First-principles data

Q: What does PET-OMAD-S (machine-learned potential) give for Cr3Si-type V3Ni (-3% [111] uniaxial strain)?
A: The strain energy Es is 8.027 meV atom⁻¹ and the uniaxial stress (tension positive) is -6.905 GPa.

Task: estimate the HISS result for Nb3W6Ta2Mo (Immm) (at 1.5 GPa).
Answer: calculated electronic band gap 0.0 eV

Task: estimate the WC result for ZrV2N (Cmmm) (at 15 GPa).
Answer: average DOS within approximately ±0.2 eV of the Fermi level 0.920 states/eV per atom and Fermi-surface average of vF 2.284 10⁵ m/s

Task: estimate the GGA-PBEsol result for hexagonal iron monogermanide (+2.4% strain along the [11-20] axis, no transverse cell relaxation).
Answer: total magnetic moment per atom 0.6 μB/atom
In experiments on FeGe (P213), the net moment is 0.5 μB/atom (on a bulk sample).

Q: What does PET-OMat-S (machine-learned potential) give for TiTaIrCo5 (Pmm2)?
A: The G_VRH is 118.8 GPa, the VRH Young's modulus is 300.3 GPa, the νH is 0.264, the polycrystalline longitudinal sound velocity is 5.535 km s⁻¹, the transverse sound velocity vt of the polycrystalline aggregate is 3.134 km s⁻¹ and the Debye temperature from elastic constants is 449.7 K.

Q: What does GGA-PBEsol give for BaCu4P2 (R-3m) ((0001) plane strained biaxially by -3%, remaining dimensions unchanged)?
A: The average DOS within approximately ±0.2 eV of the Fermi level is 0.310 states/eV per atom, the strain energy Es is 26.25 meV atom⁻¹ and the mean in-plane stress σ∥ (positive = tensile) is -9.108 GPa.

Q: What does r²SCAN give for LiFeSe2 (R-3m)?
A: The total magnetic moment per atom is 1.2 μB/atom.

Task: estimate the WC result for LaBiO2Te (P21/m) (remark: doubtful: it includes the strain energy of another functional's geometry).
Answer: formation energy -1.9 eV per atom

Task: estimate the SevenNet-0+D3(BJ) (machine-learned potential) result for ordered Ga0.25Al0.75P (Pmm2) ((100) in-plane biaxial strain of -0.75%).
Answer: volume per atom 20 A^3/atom

Task: estimate the r²SCAN result for Ta11Cr (Cmmm).
Answer: volume per atom 18 A^3/atom

Q: What does HSE give for Ag6Ge2O7 (P21)?
A: The shortest center-to-vertex distance in the Ge coordination polyhedron is 1.733 angstrom and the longest Ge–neighbour distance in the first coordination sphere is 1.795 angstrom.

Q: What does MACE-MPA-0 (machine-learned potential) give for Fe4Ga3Si (Im-3m)?
A: The formation energy is -0.1 eV per atom.